DFT results

Compound  Space group  Method  Result  observed
AsS5Br  P1  r²SCAN+rVV10  formation energy -0.11 eV/atom  -
fluorite-type RaF2  -  r²SCAN+rVV10  volume 21.4 Å³/atom  volume = 21.65 Å³/atom (diffraction)
Cu2MgSiS4  Pmn21  an optimally tuned hybrid with spin-orbit coupling  calculated band gap 3.45 eV  band gap = 3.2 eV (orthorhombic)
CrCdO4  Cmcm  r²SCAN  formation energy -1.71 eV/atom  -